formula & space group & case & functional & result & expt. \\
\hline
Cu9 V2 Zr1 & R$\bar{3}$m & - & GGA-PBE & lattice constant a 5.406 Å; lattice constant c 19.38 Å & - \\
Ir1 O5 W1 & Amm2 & -2% uniaxial strain along [010] & r²SCAN & lattice constant a 3.762 Å; lattice constant b 3.842 Å; lattice constant c 12.43 Å; density 8.433 g/cm³; mean distance to the nearest neighbour 1.877 Å; shortest distance from O to its first shell of neighbours 1.779 Å & - \\
ordered NaTa$_{0.5}$Nb$_{0.5}$O$_3$ & C2 & - & SevenNet-l3i5 (machine-learned potential) & volume 14.1 Å³ per atom & - \\
LaZnPO & P4/nmm & +0.5% biaxial strain in the (100) plane & GGA-PBE & mean electron mass 0.26 electron masses & - \\
rock salt AgCl & - & - & r²SCAN & melting point 503.9 K & melting point 728 K (compiled value) \\
Ge7Si3 & R3m & - & PET-OMAD-S (machine-learned potential) & shear modulus (Hill average) 43.00 GPa; Young's modulus (Hill average) 107.3 GPa; Poisson's ratio (Hill average) 0.247; Vickers hardness (empirical estimate) 6.493 GPa; longitudinal speed of sound in a polycrystal 5.331 km/s; transverse speed of sound in a polycrystal 3.089 km/s & - \\
AgAl & P-6m2 & +1.6% uniaxial strain along [0001] & DFT-LDA & density of states within about 0.2 eV of the Fermi level 0.270 states/eV per atom; mean Fermi velocity 9.732 10⁵ m/s & - \\
RbOs2O6 & Fd-3m & +2% biaxial strain in the (001) plane & GGA-PBEsol & density 7.042 g/cm³; mean distance to the nearest neighbour 2.045 Å; shortest distance from Rb to its first shell of neighbours 3.096 Å; longest distance from Rb to its first shell of neighbours 3.218 Å; strain normal to the (001) plane -1.589 % & - \\
C2 Ta1 Zr1 & P4/mmm & - & r²SCAN & energy of formation -0.90 eV per atom & - \\
As1 Bi1 Ga2 & P$\bar{4}$m2 & -1.5% biaxial strain in the (110) plane & HSE & computed band gap 0.21 eV & - \\
Ge1 Si1 Sn1 & C2/m & - & PET-OMat-S (machine-learned potential) & volume 26.2 Å³ per atom & - \\
ordered Sn$_{0.5}$Ge$_{0.5}$ & Pmma & +1.6% uniaxial strain along [100] & PET-OMAD-S (machine-learned potential) & energy relative to the unstrained cell 1.417 meV/atom; uniaxial stress, positive in tension 0.992 GPa & - \\